Task: estimate the r²SCAN result for Th2Zn17-type Pr2Fe17 (R-3m, #166).
Answer: reflectance at 450 nm 52 %, reflectance at 550 nm 54 %, reflectance at 633 nm 54 % and reflectance at 650 nm 55 %

Q: What does r²SCAN give for tantalum hemicarbide (P-31m, #162)?
A: The cell volume per atom is 13.8 Å³/atom.
Measurements on Ta2C (P-3m1) find a volume of 13.77 Å³/atom (293 K, diffraction).